Simulation summary

| Compound | Space group | Case | measured | Theory | Remark | Result |
|---|---|---|---|---|---|---|
| MgZnSi$_{2}$O$_{6}$ | R3, #146 | - | - | DFT-PBE | - | calculated widest gap near the Fermi level 4.326 eV; calculated gap between filled and empty levels 4.326 eV |
| MnSeO$_{4}$ | Cmcm, #63 | - | ordered moment 4.76 μB (α, NiSO4 type, for Mn, 5 K, neutron diffraction) | B3LYP | not the ground state | calculated widest gap near the Fermi level 2.531 eV; calculated gap between filled and empty levels 2.531 eV; largest spin moment on one atom 4.132 μB |
| AlN | Fm-3m | - | AlN (phase not stated): band gap 6.2 eV (extrapolated to 0 K, Varshni fit) | PBE0@PBE | - | calculated widest gap near the Fermi level 6.692 eV; calculated gap between filled and empty levels 6.692 eV |
| LiAgO | P-42m | - | - | HSEsol | - | calculated widest gap near the Fermi level 1.915 eV; calculated gap between filled and empty levels 1.915 eV |
| Al4As3P | P-43m | Sn substituting for As, 16.7% Sn | - | DFT-r2SCAN | - | calculated widest gap near the Fermi level 0.298 eV; calculated gap between filled and empty levels 0.000 eV |
| MgCd$_{4}$ZnSe$_{6}$ | Pm, #6 | Te at the Se position (site 2 of 6), 1 in 12 | - | HSE06@PBE | - | calculated widest gap near the Fermi level 1.640 eV; calculated gap between filled and empty levels 1.640 eV |
| InAlN$_{2}$ | R$\bar{3}$m, #166 | - | Al0.5In0.5N (alloy, wurtzite, P63mc): optical gap 2.56 eV (film, sputtered on sapphire, degenerate n-type 10^20-10^21 cm-3, Burstein-Moss shifted) | TPSS | - | calculated widest gap near the Fermi level 1.985 eV; calculated gap between filled and empty levels 1.985 eV |
| InAl$_{3}$O$_{6}$ | R3, #146 | N at the O position (4-fold site), 16.7% N | - | HSE06@PBE | - | calculated widest gap near the Fermi level 1.948 eV; calculated gap between filled and empty levels 1.765 eV; net spin moment of the cell 1 μB; largest spin moment on one atom 0.270 μB |
| InGaP$_{2}$ | Pmn2$_{1}$, #31 | neutral P-on-In antisite, under -2.25% of biaxial strain in the (001) plane, 32-atom cell | undoped InGaP2 (phase not stated): band gap 1.8 eV | DFT-HSE06 | - | calculated widest gap near the Fermi level 0.576 eV; calculated gap between filled and empty levels 0.555 eV |
| β-quartz BeF$_{2}$ | - | Sb at the Be position, 1 in 9 | - | DFT-PBEsol | - | calculated widest gap near the Fermi level 2.761 eV; calculated gap between filled and empty levels 1.152 eV |
| willemite-II Si$_{3}$N$_{4}$ | - | neutral Li interstitial defect, 28-atom cell | undoped Si3N4 (amorphous): band gap 5.0 eV (stoichiometric) | DFT-PBEsol | - | calculated widest gap near the Fermi level 3.581 eV; calculated gap between filled and empty levels 0.000 eV |
| Y$_{2}$Ge$_{2}$Te$_{5}$ | P$\bar{3}$m1, #164 | Al at the Ge position, 1 in 8 | - | DFT (LDA) | - | calculated widest gap near the Fermi level 0.428 eV; calculated gap between filled and empty levels 0.000 eV |
| Mo2S3Se | Pmm2 | neutral S vacancy (site 2 of 3), 24-atom cell | Mo2S3Se (alloy, P63/mmc): optical gap 1.79 eV (1 layer, photoluminescence) | r2SCAN+D3(BJ) | - | calculated widest gap near the Fermi level 0.317 eV; calculated gap between filled and empty levels 0.317 eV |
| BaSrTi2O6 | Cm | - | Ba0.5Sr0.5TiO3 (alloy, Pm-3m): optical gap 3.2 eV (film, spin-coated at 8000 rpm on Si, annealed at 850 C, Tauc plot from reflectance) | HSE03 | - | calculated widest gap near the Fermi level 3.365 eV; calculated gap between filled and empty levels 3.365 eV |
| W$_{3}$MoS$_{3}$Se$_{5}$ | P3m1, #156 | neutral S-site vacancy (site 2 of 3), 36-atom cell | - | HSE06@PBE | - | calculated widest gap near the Fermi level 0.911 eV; calculated gap between filled and empty levels 0.911 eV |
| ZnTiO2Cl2 | - | S substituting for Cl (next to 2 Ti) in a sheet, 1 in 8 | - | DFT-PBEsol | - | calculated widest gap near the Fermi level 1.397 eV; calculated gap between filled and empty levels 0.603 eV |
| InGaAlN$_{3}$ | P3m1, #156 | neutral N-site vacancy (next to 3 Ga and 1 In), 24-atom cell | - | r2SCAN+rVV10 | - | calculated widest gap near the Fermi level 1.027 eV; calculated gap between filled and empty levels 0.000 eV |
| MgZn$_{3}$O$_{4}$ | P3m1, #156 | neutral Mg-site vacancy, 32-atom cell | Mg0.25Zn0.75O (alloy, wurtzite, P63mc): band gap 3.8 eV (film, 300 K, optical absorption) | DFT-HSE06 | - | calculated widest gap near the Fermi level 1.860 eV; calculated gap between filled and empty levels 0.355 eV; net spin moment of the cell 2 μB; largest spin moment on one atom 0.469 μB |
| InGa$_{3}$S$_{4}$ | P3m1, #156 | P at the S position (site 2 of 4), 1 in 16 | - | DFT-HSE06 | - | calculated widest gap near the Fermi level 1.279 eV; calculated gap between filled and empty levels 0.175 eV; net spin moment of the cell 0.998 μB; largest spin moment on one atom 0.219 μB |
| Zn$_{3}$InAlO$_{6}$ | R3m, #160 | - | - | DFT-r2SCAN | - | calculated widest gap near the Fermi level 1.870 eV; calculated gap between filled and empty levels 1.870 eV |
| BiSbSeTe$_{2}$ | - | two-dimensional crystal | - | DFT-PBE | - | calculated widest gap near the Fermi level 0.717 eV; calculated gap between filled and empty levels 0.717 eV |
| MgCd$_{2}$Zn$_{3}$O$_{6}$ | Cm, #8 | - | - | DFT-HSE06 | - | calculated widest gap near the Fermi level 2.047 eV; calculated gap between filled and empty levels 2.047 eV |
| Sc4AlInN6 | C2/m | neutral In-on-Sc antisite (site 1 of 2), 24-atom cell | - | DFT-HSE06 | - | calculated widest gap near the Fermi level 2.407 eV; calculated gap between filled and empty levels 2.407 eV |
| InCl | Cmcm | - | - | DFT-HSE06 | - | calculated widest gap near the Fermi level 1.657 eV; calculated gap between filled and empty levels 1.657 eV |